{"compound": "strontium chromium oxide (SrCrO3)", "space_group": "P3121, trigonal", "method": "r²SCAN+U", "V/N [Å^3/atom]": 11.2}
{"compound": "lead tungsten oxide (PbWO4)", "space_group": "I41/amd, tetragonal", "observed": "PbWO4 (I41/a): optical gap 4.3 eV (exciton peak from polarized reflectivity)", "method": "HSE06", "calculated VBM–CBM gap [eV]": 4.67}
{"compound": "CaAuF7", "space_group": "P-1", "method": "r2SCAN", "calculated direct gap Eg^dir [eV]": 2.39}
{"compound": "cesium gold arsenide (Cs5AuAs2)", "space_group": "R-3m, rhombohedral", "method": "r²SCAN+rVV10", "D_calc [g/cm³]": 5.42, "energy above the lowest-energy combination of other phases [meV per atom]": -27, "crystal binding energy relative to isolated atoms [eV atom⁻¹]": 2.30}
{"compound": "hafnium niobium iridium silicide (HfNbIr2Si2)", "space_group": "Pmn21, orthorhombic", "method": "r2SCAN", "formation energy from the elements [eV atom⁻¹]": -1.04}
{"compound": "MoReOsAl", "space_group": "F-43m", "method": "r2SCAN", "V/N [Å^3/atom]": 14.5}
{"compound": "Rh4Pt2Al7", "space_group": "R-3m", "method": "PBEsol, Reuss's bound at 300 K", "PBEsol-calculated K_Reuss at 300 K [GPa]": 182.4}
{"compound": "CsUVO6", "space_group": "P21/c", "method": "r2SCAN", "formation energy from the elements [eV atom⁻¹]": -2.94}
{"compound": "LiCH3", "space_group": "I-43m, cubic", "method": "r2SCAN", "D_calc [g/cm³]": 0.83, "energy above the lowest-energy combination of other phases [meV per atom]": 99, "crystal binding energy relative to isolated atoms [eV atom⁻¹]": 3.46}
{"compound": "Li7N2Cl", "space_group": "C2/c, monoclinic", "method": "r2SCAN", "formation energy from the elements [eV atom⁻¹]": -0.71}
{"compound": "Mn3Si", "space_group": "Pm-3n", "method": "r2SCAN", "shear modulus G [GPa]": 88, "elastic modulus [GPa]": 194}
{"compound": "silver chromium titanium sulfide (AgCrTiS4)", "space_group": "P2/m, monoclinic", "method": "r2SCAN", "V/N [Å^3/atom]": 19.1}